ordered Sn0.4375Ge0.125Si0.4375 [P2, monoclinic], neutral Sn-site vacancy (V_Sn) (site 1 of 5), 32-atom simulation cell, with respect to the elemental phases; DFT-LDA (remark: doubtful: a label or description may not fit the structure that was computed); formation energy E_f: 2.0 eV
SrCu2O3 [Cmmm], Zn substituting for Cu, 1 in 12; DFT (PBEsol); ΔE_sub: -1.0 eV
hexagonal gallium telluride, Fe dopant on a Te site (Fe_Te), 1 in every 16 substituted; DD-PBE0 (remark: doubtful: the moment doesn't fit the electron count, so bands are partly filled on this k-mesh); net spin magnetization integrated over the cell: 3.5 Bohr magnetons; largest on-site spin moment: 3.208 Bohr magnetons
AsSc5Se4 [Immm, orthorhombic], neutral Sc-site vacancy (V_Sc) (site 2 of 3), 30-atom simulation cell; DFT-LDA; electronic DOS in a window of about ±0.4 eV centered on the Fermi energy: 0.507 states/eV per atom
ScIn2CrO6 [R3], Ga substituting for In (site 2 of 2), 1 in 8; DFT (PBEsol); net spin magnetization integrated over the cell: 12 Bohr magnetons; largest on-site spin moment: 2.505 Bohr magnetons
In2N7Sc3Y2 [I4mm, tetragonal], C dopant on a N site (C_N) (next to 1 In and 5 Sc), with 7.14% carbon; DFT (PBEsol) (remark: doubtful); net spin magnetization integrated over the cell: 0.153 Bohr magnetons; largest on-site spin moment: 0.029 Bohr magnetons
Si9C [I-4], neutral H interstitial, 30-atom cell; r2SCAN meta-GGA; largest displacement of a host atom: 0.378 angstrom
BiSiTe3 [R-3, rhombohedral]; MS1 (remark: doubtful: it includes the strain energy of another functional's geometry); E_f: -0.1 eV atom⁻¹
As3GaIn3P (11-20) surface [P3m1, trigonal], 4.2 Å thin film; r2SCAN meta-GGA; electron affinity (EA): 3.6 eV
AuCu4Zn4 [I4/mmm, tetragonal]; MS-B86bl; electronic DOS in a window of about ±0.4 eV centered on the Fermi energy: 0.285 states/eV per atom
Cr2MnTi [F-43m, cubic], neutral antisite Cr on the Ti sublattice (Cr_Ti), 32-atom simulation cell; DFT (PBEsol); electronic DOS in a window of about ±0.4 eV centered on the Fermi energy: 0.681 states/eV per atom
AuIn4Rh (1 0 1) surface [P4/mmm, tetragonal], 7.4 Å thin film; r2SCAN+SOC (remark: doubtful); electronic DOS in a window of about ±0.2 eV centered on the Fermi energy: 0.491 states/eV per atom
Ga3Mg [Pm-3m, cubic], neutral Mg-site vacancy (V_Mg), 32-atom simulation cell; HSE06 hybrid DFT (remark: doubtful); electronic DOS in a window of about ±0.4 eV centered on the Fermi energy: 0.346 states/eV per atom
wurtzite indium arsenide [P6_3mc, hexagonal], Al dopant on an In site (Al_In), with 25% aluminum; TASK; theoretical largest gap near E_F: 1.133 eV; theoretical gap between the highest occupied and lowest unoccupied levels: 1.133 eV [measured: InAs (wurtzite, P63mc): band gap = 0.44 eV (nanostructure, 300 K, polarized photocurrent spectroscopy)]
vanadium diselenide [R3m, rhombohedral]; DFT-LDA; total magnetic moment per atom: 0.2 μB per atom
Sr2Ir4SnSb3 [C222], Cd substituting for Sb (5-fold site), 1 in 9; HSE06 hybrid DFT; electronic DOS in a window of about ±0.4 eV centered on the Fermi energy: 0.403 states/eV per atom
Pd2NiGe4 [R-3m]; DFT (PBEsol); electronic DOS in a window of about ±0.2 eV centered on the Fermi energy: 0.390 states/eV per atom
MgCd5Te6 [P2], Sb substituting for Te (next to 4 Cd), 1 in 12; r2SCAN meta-GGA; unit cell dimension a: 6.505 angstrom; unit cell dimension b: 6.502 angstrom; cell length c: 10.44 angstrom; mean distance between the dopant and its 4 nearest neighbours: 2.781 angstrom; relative change in volume per atom: -0.270 %
Al5P3As2 [Cm], (010) surface, 7.8 Å film; HSE06 hybrid DFT; mean nearest-neighbour (NN) spacing: 2.354 angstrom; vertical distance between the film's topmost and bottommost nuclei: 6.463 angstrom; shortest interatomic contact: 2.319 angstrom
high tridymite (silica); r2SCAN meta-GGA; mean atomic volume: 17 Å^3/atom [measured: volume = 15.23 Å³/atom (diffraction)]
chromium sulfide chloride [Pmmn, orthorhombic], nanosheet, 2-layer slab; LDA+U; largest on-site spin moment: 3.117 Bohr magnetons
CoFe7 [I4/mmm, tetragonal], Ni dopant on a Fe site (Ni_Fe) (site 1 of 3), 1 in every 28 substituted; r2SCAN meta-GGA (remark: doubtful: it includes the strain energy of another functional's geometry); ΔE_sub: -0.5 eV
BiSbTe3 [Pmn21], sheet, 1 layer; r2SCAN+D3(BJ); direction-averaged hole mass m_h (harmonic mean): 0.713 mₑ
Ti3TaMn2 [P4/mmm], (110) surface, 8.4 Å film; r2SCAN+rVV10 (remark: doubtful: it includes the strain energy of another functional's geometry); E_surf: 2.8 J/m^2